monoclinic MgSiBP3 (space group No. 9), (010) surface by r2SCAN meta-GGA => ionization potential 5.3 eV
tetragonal Be2Si5N8 (space group No. 111), (103) surface by r2SCAN meta-GGA => ionization potential 6.0 eV
orthorhombic ZnAlNOF6 (space group No. 74), (110) surface by r2SCAN+rVV10 => ionization potential 8.3 eV
alpha-PbO2-type SnO2, (110) surface by r2SCAN meta-GGA => ionization potential 7.5 eV [experiment: SnO2 (rutile, P42/mnm): ionisation energy 8.5 eV]